cubic AlPtTa in F4̄3m, -1.2% uniaxial strain along [110] | r2SCAN | volume: 18.2 Å³/atom
GaAl3N4 in Amm2, -1% biaxial strain in the (001) plane | PET-OMAD-S (machine-learned potential) | volume: 10.6 Å³/atom
In3Al2P3As2 in Imm2 | r²SCANh | volume: 24.3 Å³/atom
Mg4HgS2Se3 in R3m | PBEsol | volume: 25.2 Å³/atom
tetragonal F₂Rb in I4/mmm | r2SCAN | volume: 18.7 Å³/atom
CdAs2 in Pna21 | r2SCAN | volume: 27.5 Å³/atom
fluorite-type nickel disilicide | GFN1-xTB (tight binding) | volume: 15.0 Å³/atom [lab value: volume = 13.17 Å³/atom (diffraction)]
InGaZnO4 in R3m, at 4 GPa | r2SCAN | volume: 11.5 Å³/atom